Calculated properties

Task: estimate the HSE06 result for monoclinic SnZn₆S₃Se₄ (Cm).
Answer: calculated minimum direct energy gap 2.880 eV

Q: What does r²SCAN give for Sr4SbAsBr2 (I-4m2)?
A: The a is 6.432 angstrom, the c is 13.49 angstrom, the volumetric mass density is 4.208 g/cm³ and the average nearest-neighbor distance is 3.154 angstrom.

Task: estimate the BEEF-vdW result for rhombohedral Pt₂Co₄Ir (R3m) (remark: doubtful: it includes the strain energy of another functional's geometry).
Answer: E_f 0.1 eV/atom

Task: estimate the PBEsol result for monoclinic CoPd₂NbSi₄ (Pm) (lattice fixed to that of ZrPd₂CoSi₄).
Answer: average DOS within approximately ±0.2 eV of the Fermi level 0.382 states/eV per atom

Q: What does BEEF-vdW give for orthorhombic Pt₅Co₂Fe (Cmmm)?
A: The magnetic moment per atom is 1.1 μB/atom.

Q: What does LDA give for CB4Cl6O (R3m) (+1.5% shear strain between [11-20] and [0001])?
A: The strain energy E_s is 0.053 meV per atom and the shear component of the stress tensor is 0.059 GPa.

Task: estimate the PBEsol result for monoclinic ordered Rb₁.₅Na₀.₅AuP (Pm).
Answer: atomic volume 29 Å3/atom

Q: What does PBEsol give for tetragonal La₂AsSe (P4/mmm)?
A: The average DOS within approximately ±0.4 eV of the Fermi level is 0.409 states/eV per atom and the energy relative to the Pmmn ordering is 0.228 meV per atom.

Task: estimate the PBEsol+DMFT result for trigonal Fe₂BiF₉ (P321) (remark: not the ground state).
Answer: highest long-lived on-site d-electron moment in the paramagnetic (PM) phase 4.805 μ_B and largest instantaneous d-electron local moment 4.823 μ_B

Q: What does PBEsol give for TiNbN (P4/nmm)?
A: The atomic volume is 12 Å3/atom.

Q: What does WC give for hexagonal CdInZr₄C₂ (P6̄m2)?
A: The average DOS within approximately ±0.2 eV of the Fermi level is 0.590 states/eV per atom.

Q: What does HSE06 give for HfTaNbWC4 (Cm) (-1% uniaxial strain along [001])?
A: The atomic volume is 11 Å3/atom.

Task: estimate the r²SCAN result for monoclinic ferric niobate (P2/c) (-1% equibiaxial strain in (001)).
Answer: a 4.613 angstrom, unit cell dimension b 5.574 angstrom, c 5.024 angstrom, volumetric mass density 5.470 g/cm³, average nearest-neighbor distance 1.914 angstrom and minimum first-shell distance around Nb 1.882 angstrom
Experiment gives FeNbO4 (P2/c) a = 4.649, b = 5.616, c = 4.996 Å (295 K, powder X-ray diffraction, on the paper's own axes).

Q: What does r2SCAN+D3(BJ) give for monoclinic C₁₄H₁₀N₄S₄ (C2/m) (ε_[001] = -3.6%, uniaxial)?
A: The calculated band gap is 0.0 eV.

Task: estimate the r²SCAN result for hexagonal In₄CoNi₇ (P6̄m2).
Answer: atomic volume 14 Å3/atom

Task: estimate the HSEsol+SOC result for trigonal NiPt₂Zr₃Ge₃ (P3m1).
Answer: electron effective mass m* 0.93 mₑ

Q: What does SOGGA11 give for orthorhombic Pb₅In₇ (Pmm2)?
A: The calculated band gap is 0.0 eV.

Task: estimate the LDA result for rhombohedral CoCl₃ (cobaltic chloride) (R3̄).
Answer: calculated minimum direct energy gap 1.126 eV

Task: estimate the optB88-vdW result for orthorhombic Mo₁₃Ti₃ (Amm2).
Answer: average DOS within approximately ±0.4 eV of the Fermi level 0.676 states/eV per atom

Q: What does r²SCAN give for orthorhombic Cu₄Ni₃Ir (Cmm2)?
A: The bulk modulus B is 201 GPa.

Task: estimate the PBEsol result for tetragonal MnSrBaO₄ (I4mm).
Answer: atomic volume 13 Å3/atom

Q: What does AM05 give for wolframite-type manganese(II) molybdate (P2/c) (lattice fixed to that of MgMoO₄)?
A: The max. atomic spin moment m_s is 4.186 μ_B.

Q: What does HSE06+D3(BJ) give for orthorhombic SnTaMo₂S₈ (Amm2)?
A: The calculated band gap is 0.0 eV.

Task: estimate the HSE06 result for hexagonal ZnLaMg₂Sb₃ (P6₃/mmc).
Answer: calculated band gap 0.8 eV

Q: What does PBEsol give for α-dimagnesium tricarbide (under an applied pressure of 3 GPa)?
A: The median energy of optical transitions is 4.661 eV.

Q: What does DD-PBE0 give for trigonal HfLiNaF₆ (P312)?
A: The calculated band gap is 13.4 eV.

Task: estimate the HSE06 result for hexagonal GaInS₃ (P6₁) (+1% equibiaxial strain in (0001)).
Answer: out-of-plane strain ε_⊥ for the (0001) orientation -0.593 %

Q: What does SevenNet-l3i5 (machine-learned potential) give for orthorhombic Pd₃CoHf₂Ge₃ (Amm2) (remark: doubtful: it relaxed to a cell whose proportions differ from the given one's by over 8%)?
A: The wavenumber of the lowest-lying optical phonon at the Brillouin zone centre (negative if imaginary) is 38.84 1/cm.

Q: What does r2SCAN+rVV10 give for monoclinic Bi₂PbO₄ (C2/m) (remark: doubtful: it relaxed to a cell whose proportions differ from the given one's by over 8%)?
A: The atomic volume is 17 Å3/atom.

Q: What does PBEsol give for tetragonal ordered TiGe₀.₅Si₀.₅O₄ (I4̄)?
A: The atomic volume is 9 Å3/atom.

Q: What does PBEsol give for monoclinic ordered Cs₀.₅Rb₁.₅CuSn (Pm) (+0.5% equibiaxial strain in (010))?
A: The a is 6.238 angstrom, the unit cell dimension b is 6.704 angstrom, the c is 8.007 angstrom, the volumetric mass density is 4.057 g/cm³, the average nearest-neighbor distance is 3.076 angstrom and the minimum first-shell distance around Sn is 2.485 angstrom.

Q: What does HSE06 give for orthorhombic MgPbSe₂ (Amm2)?
A: The calculated minimum direct energy gap is 1.475 eV.